Calculated properties

Calculations on Sc2TeSe2 [Immm] with r2SCAN yield a K0 of 47 GPa.
With r2SCAN+rVV10, we obtain for GeTe [Pnma] a K0 of 25 GPa. In experiments on GeTe (R3m), the bulk modulus is 49.9 GPa.
With r2SCAN, we obtain for Ag2MgSnS4 [P-42m] a K0 of 57 GPa.
Calculations on hexagonal perovskite Ba3Cr2WO9 with r2SCAN yield a K0 of 141 GPa.
Calculations on ordered In0.25Al0.75N [Cm] with r2SCAN yield a K0 of 189 GPa.
With r2SCAN, we obtain for chalcopyrite CuInSe2 [I-42d] a K0 of 61 GPa. In experiments on it, the bulk modulus is 48 GPa (chalcopyrite).
With r2SCAN, we obtain for Na2ZnSi2O6 [Fdd2] a K0 of 62 GPa.
With r2SCAN+rVV10, we obtain for chalcopyrite ZnSiP2 [I-42d] a K0 of 96 GPa. When it is measured, the bulk modulus is 97.5 GPa (powder).
Calculations on omega-Zr (spin polarization neglected) with r2SCAN yield a K0 of 97 GPa. Experiment gives Zr (P6/mmm) a bulk modulus of 104 GPa (ultrasonic interferometry at 6.9-10.9 GPa).
With r2SCAN+rVV10, we obtain for K2CN2 [C2/m] a K0 of 37 GPa.
With r2SCAN, we obtain for MgPdBe4 [F-43m] a K0 of 129 GPa.
Calculations on L12 LuPt3 [Pm-3m] with r2SCAN yield a K0 of 202 GPa.
With r2SCAN, we obtain for ScCoGa4 [Cmcm] a K0 of 106 GPa.
With r2SCAN, we obtain for NdAu3In3 [Pmmn] a K0 of 84 GPa.
With r2SCAN+rVV10, we obtain for MgAl2Se2S2 [R-3m] a K0 of 38 GPa.
Calculations on Ta3NiB3 [Cmcm] with r2SCAN yield a K0 of 293 GPa.
Calculations on Cs2SiP2 [Ibam] with r2SCAN yield a K0 of 20 GPa.
With r2SCAN, we obtain for Cr4Al [R-3m] a K0 of 114 GPa.
With r2SCAN, we obtain for Mn3GeC [Pm-3m] a K0 of 100 GPa.
Calculations on SrAu3Ga4 [P4/mmm] with r2SCAN yield a K0 of 79 GPa.
Calculations on Hg3Se2Cl2 [I213] with r2SCAN+rVV10 yield a K0 of 28 GPa.
With r2SCAN, we obtain for Zr6Ni20P13 [P-6] a K0 of 206 GPa.
With r2SCAN, we obtain for Sc2TiN3 [P-3m1] a K0 of 240 GPa.
Calculations on hexagonal CsMgCl3 [P63/mmc] with r2SCAN+U yield a K0 of 17 GPa.